Simulation summary

Crystal & Space group & Case & Theory & Remark & Result & measured \\
\hline
Fe$_5$Co$_6$Pt & Pmmm, orthorhombic & +5.4% shear deformation between [100] and [001] & DFT (LDA) & - & density of states N(E) averaged over approximately E$_F$ ± 0.4 eV 1.058 states/eV per atom; spin polarization ratio near the Fermi energy -36.21 %; highest spin moment of any atom 2.582 μB; ΔE vs. the undeformed cell 14.04 meV per atom; τ$_{shear}$ 7.587 GPa & - \\
HfTiGe$_2$ & Pmma, orthorhombic & - & DFT-PBE & - & formation enthalpy -0.45 eV per atom & - \\
lithium formate monohydrate (LiCH$_3$O$_3$) & - & - & r2SCAN+D3(BJ) & - & unit-cell edge length a 9.895 Å; b-axis lattice constant 6.235 Å; c lattice constant 4.779 Å; density 1.576 g cm⁻³; mean nearest-neighbour distance 1.197 Å & a = 9.989, b = 6.504, c = 4.856 Å (X-ray diffraction, on the paper's own axes) \\
HfZr$_2$Zn & Fm-3m, cubic & - & WC & - & density of states N(E) averaged over approximately E$_F$ ± 0.2 eV 1.207 states/eV per atom; average electron speed at the Fermi level 2.910 10⁵ m/s & - \\
Sb$_2$OSeTe & R3m, rhombohedral & - & DFT (LDA) & doubtful: the gap is so narrow that the bands may be crossed or inverted & calculated direct gap E$_g$,dir 0.738 eV & - \\
Ga3PAs2 & Imm2 & -2.25% uniaxial strain along [001], other dimensions held & DFT-PBE & without LO-TO splitting & highest-frequency Γ mode without LO–TO splitting 351 cm^-1 & - \\
InP$_3$O$_9$ (indium metaphosphate) & Cc, monoclinic & -1% (001) biaxial strain & PET-OMAD-S+D3(BJ) (machine-learned potential) & - & atomic volume 12.9 Å³/atom & unstrained InP3O9 (Cc): volume = 13.12 Å³/atom (diffraction) \\
K$_6$HgTe$_4$ & P6$_3$mc, hexagonal & - & HSE06@PBE & - & calculated E$_g$ 1.98 eV & - \\
LiPF4 & P-43m & - & DFT-PBEsol & - & atomic volume 13.5 Å³/atom & - \\
SrLaAlO4 & I4mm & - & hybrid DFT (HSE06) & - & calculated E$_g$ 4.61 eV & - \\
Na6SbBi & P-6m2 & - & DFT (LDA) & - & bulk modulus K 20 GPa & - \\
Ba$_3$Pb$_3$Nb$_4$S$_{16}$ & C2/m, monoclinic & - & DFT-PBE & - & calculated direct gap E$_g$,dir 1.579 eV & - \\
Zn$_3$SeTe$_2$ & P3m1, trigonal & - & PET-OMAD-S (machine-learned potential) & - & bulk modulus K 53 GPa & - \\
ScGaN$_2$ & R-3m, rhombohedral & - & DFT (r2SCAN) & - & density 5.669 g cm⁻³; mean nearest-neighbour distance 2.174 Å; unit-cell edge length a 3.105 Å; c lattice constant 30.03 Å; average Ga-site bond length (6 nearest neighbors) 2.155 Å & - \\
simple cubic germanium & Pm-3m, cubic & - & DFT-PBE & - & unit-cell edge length a 2.711 Å; density 6.053 g cm⁻³; mean nearest-neighbour distance 2.711 Å & Ge (Fd-3m): density = 5.327 g/cm³ (298 K, given as specific gravity) \\
L12 YPd3 & Pm-3m & - & DFT (r2SCAN) & - & bulk modulus K 139 GPa & - \\